First-principles data

compound & symmetry & case & theory & result & experimental value \\
\hline
ZnGa2STe2Se & P1, No. 1 & +1.6% equibiaxial strain in (100) & r2SCAN meta-GGA & frequency of the lowest Γ-point optical mode (negative values denote imaginary frequencies) 66.98 cm^-1; average ε∞ 7.533; n∞ (orientational average) 2.745 & - \\
Lu-Pt-Al compound Lu2Pt2Al & Immm, No. 71 & - & SevenNet-l3i5 (machine-learned potential) & frequency of the lowest Γ-point optical mode (negative values denote imaginary frequencies) 52.20 cm^-1 & - \\
SiGe4C & P3m1, No. 156 & uniaxially strained by +1.5% along [1-100] & GFN1-xTB (tight binding) & frequency of the lowest Γ-point optical mode (negative values denote imaginary frequencies) 47.78 cm^-1 & - \\
K2AgSbO4 & I-4, No. 82 & -2% equibiaxial strain in (001) & r2SCAN meta-GGA & frequency of the lowest Γ-point optical mode (negative values denote imaginary frequencies) -31.72 cm^-1 & - \\
Ca4Pt2FeNiN2 & I4/mmm & -1.6% biaxial strain in the (001) plane & MACE-MPA-0 (machine-learned potential) & frequency of the lowest Γ-point optical mode (negative values denote imaginary frequencies) 41.07 cm^-1 & - \\
LaBiAl2O6 (lanthanum bismuth aluminum oxide) & R3, No. 146 & +3% equibiaxial strain in (0001) & DFT (PBEsol) & frequency of the lowest Γ-point optical mode (negative values denote imaginary frequencies) 78.50 cm^-1; average ε∞ 5.568; n∞ (orientational average) 2.360; birefringence n∥ − n⊥ relative to the optic axis -0.035 & - \\
γ-magnesium orthogermanate & - & (001) in-plane biaxial strain of +2%, no out-of-plane cell relaxation & r2SCAN meta-GGA & frequency of the lowest Γ-point optical mode (negative values denote imaginary frequencies) 192.3 cm^-1; average ε∞ 3.204; n∞ (orientational average) 1.790; birefringence n∥ − n⊥ relative to the optic axis -0.010 & unstrained Mg2GeO4 (Fd-3m): refractive index = 1.769 (powder, at 589 nm, grain immersion in white light) \\
W-Mn-Pt compound WMn2Pt & P4/mmm, No. 123 & uniaxially strained by -0.8% along [110] & DFT (PBEsol) & frequency of the lowest Γ-point optical mode (negative values denote imaginary frequencies) 110.9 cm^-1 & - \\
RbNa2P & Pmmn & - & PET-OMAD-S (machine-learned potential) & frequency of the lowest Γ-point optical mode (negative values denote imaginary frequencies) 46.23 cm^-1 & - \\
Ni5SiP & P4/mmm, No. 123 & - & PET-OMat-S (machine-learned potential) & frequency of the lowest Γ-point optical mode (negative values denote imaginary frequencies) 144.0 cm^-1 & - \\
CaYSeS & R3m, No. 160 & - & HSE12s & frequency of the lowest Γ-point optical mode (negative values denote imaginary frequencies) 157.1 cm^-1 & - \\
CaZn2O3 (calcium zinc oxide) & P31m, No. 157 & - & PET-OMAD-S (machine-learned potential) & frequency of the lowest Γ-point optical mode (negative values denote imaginary frequencies) 97.93 cm^-1 & - \\
In2Ga4PSb5 & P3m1, No. 156 & using the In2Ga4PAs5 cell parameters & SevenNet-l3i5+D3(BJ) (machine-learned potential) & frequency of the lowest Γ-point optical mode (negative values denote imaginary frequencies) -26.76 cm^-1 & - \\
CsMg4PAs2 & P4/mmm & -2% biaxial strain in the (100) plane & MACE-MPA-0 (machine-learned potential) & frequency of the lowest Γ-point optical mode (negative values denote imaginary frequencies) 37.73 cm^-1 & - \\
CuZnHgBO4 & I-4, No. 82 & - & r2SCAN meta-GGA & frequency of the lowest Γ-point optical mode (negative values denote imaginary frequencies) -57.29 cm^-1 & - \\
Ta-Pt-Ti compound Ta2PtTi3 & R-3m, No. 166 & - & DFT (PBEsol) & frequency of the lowest Γ-point optical mode (negative values denote imaginary frequencies) 77.10 cm^-1 & - \\
Ag2ZrCl6 & R-3 & -2% biaxial strain in the (0001) plane & rVV10 & frequency of the lowest Γ-point optical mode (negative values denote imaginary frequencies) 32.91 cm^-1 & - \\
Ca4P2HI & R-3m, No. 166 & - & DFT (PBEsol) & frequency of the lowest Γ-point optical mode (negative values denote imaginary frequencies) 59.48 cm^-1; average ε∞ 6.681; n∞ (orientational average) 2.585; birefringence n∥ − n⊥ relative to the optic axis -0.044 & - \\
Mg2AsP7 & P1 & +2% biaxial strain in the (001) plane & HSE06 hybrid DFT & frequency of the lowest Γ-point optical mode (negative values denote imaginary frequencies) 95.73 cm^-1 & - \\
anti-CdCl2-type diyttrium carbide & - & [11-20], [1-100] shear strain component = +4.5% & HISS & frequency of the lowest Γ-point optical mode (negative values denote imaginary frequencies) 128.4 cm^-1 & - \\
Zr2Si3C4Ge & I-4m2, No. 119 & - & HSE06 hybrid DFT & frequency of the lowest Γ-point optical mode (negative values denote imaginary frequencies) 66.05 cm^-1 & - \\
Li2TiI6 & R-3 & - & HSE06+D3 & frequency of the lowest Γ-point optical mode (negative values denote imaginary frequencies) 46.73 cm^-1 & - \\
Fr2CuF5 (francium copper fluoride) & P4/mmm, No. 123 & - & r2SCAN meta-GGA & frequency of the lowest Γ-point optical mode (negative values denote imaginary frequencies) 43.60 cm^-1 & - \\
Ti-Os-Ga compound TiOsGa2 & F-43m, No. 216 & - & BEEF-vdW & frequency of the lowest Γ-point optical mode (negative values denote imaginary frequencies) 99.68 cm^-1 & - \\